- orthorhombic aluminum nitride (Al5N6) in Imm2, orthorhombic: DFT (r2SCAN) bulk modulus 98 GPa
- orthorhombic calcium ruthenium oxide (Ca2Ru2O7) in Ima2, orthorhombic: DFT (r2SCAN) bulk modulus 158 GPa
- tetragonal BaSi2As2 in P42mc, tetragonal: DFT (r2SCAN) bulk modulus 57 GPa
- γ-CuI in F-43m, cubic: DFT (r2SCAN) bulk modulus 44 GPa [experiment: bulk modulus = 36.6 GPa (powder, high-pressure neutron diffraction)]